Computed values

crystal	space group	method	Mn spin moment [μB]	measured
AlCu2Mn Heusler alloy	Fm-3m, cubic	HSEsol	4.07	ordered moment 3.7 μB (for Mn, 77 K, neutron diffraction)
beta-MnS	F-43m	SCAN	4.11	ordered moment 5 μB (β, zinc blende, for Mn)